First-principles data

rev-vdW-DF2 gives 3R-indium(II) selenide a lattice parameter a of 4.056 Å and a unit cell dimension c of 25.126 Å. As measured, it has a = 4.005, c = 24.96 Å (rhombohedral, X-ray diffraction).
PBE+D3 gives fluorite CdF2 (Fm-3m) (remark: of the electrons alone, at long wavelengths) an index of refraction of 1.69 and an optical birefringence of 0.000. Experimentally, it has a refractive index of 1.56 (C1 (fluorite), at 589 nm).
vdW-DF2 predicts that haydeeite (Cu₃Mg(OH)₆Cl₂) has an enthalpy of formation of -1.2 eV atom⁻¹.
r²SCAN gives Tl2Hg3Te4 (C2/c) a theoretical electronic band gap of 1.1 eV. As measured, it has an optical gap of 0.9 eV (at an unstated temperature).
optB86b-vdW gives rocksalt vanadium(II) oxide an enthalpy of formation of -1.8 eV atom⁻¹. In the lab, it shows a formation enthalpy of -431.7 kJ/mol (298 K, Kubaschewski thermochemical tables).
r2SCAN0 gives tetragonal CsAuI3 perovskite (I4/mmm) an enthalpy of formation of -0.9 eV atom⁻¹.
rev-vdW-DF2 predicts that rutile TiO2 (P42/mnm) has a cell volume per atom of 10 A^3/atom. In the lab, it shows a volume of 10.38 Å³/atom (diffraction).
r2SCAN+D3 predicts that rubidium chlorate (#160) has a cell volume per atom of 17 A^3/atom. Experimentally, it has a volume of 17.51 Å³/atom (diffraction).
r2SCAN, corrected for spin-orbit coupling gives LaIr₃ (#166) an enthalpy of formation of -0.6 eV atom⁻¹.
r²SCAN predicts that erbium monosilicide (#63) has a lattice parameter a of 4.221 Å, a lattice parameter b of 10.402 Å and a unit cell dimension c of 3.795 Å. In experiments on it, a = 4.195, b = 10.353, c = 3.779 Å (diffraction, on the paper's own axes).
HSEsol gives BiCdO₂Cl (#11) a lattice parameter a of 6.053 Å, a lattice parameter b of 4.110 Å, a unit cell dimension c of 7.522 Å and a ∠(a, c) of 99.99 deg. Measurements on it find a = 7.588, b = 4.14, c = 6.059 Å (293 K, powder X-ray diffraction, on the paper's own axes).
r²SCAN gives X2-yttrium monosilicate (based on the r²SCAN-rVV10 crystal structure) (remark: of the electrons alone, at long wavelengths) an index of refraction of 1.82 and an optical birefringence of 0.0288. Experimentally, it has a refractive index of 1.8 (at 420 nm, at emission peak wavelength).
r2SCAN-L gives KCu₄AsS₄ (#4) a cell volume per atom of 20 A^3/atom. In the lab, KCu4AsS4 (P21) shows a volume of 19.65 Å³/atom (293 K, diffraction).
LAK gives Zn3P2S8 (P-4n2) a theoretical smallest direct gap of 3.06 eV. In the lab, it shows a band gap of 3.12 eV (optical).
vdW-DF-cx predicts that scheelite-type BaMoO4 (I41/a) has an elastic constant C33 of 84.4 GPa, an elastic constant C44 of 28.3 GPa and an elastic constant C66 of 34.8 GPa.
r²SCAN predicts that K₃B₆O₁₀Br (#160) has a theoretical electronic band gap of 5.9 eV.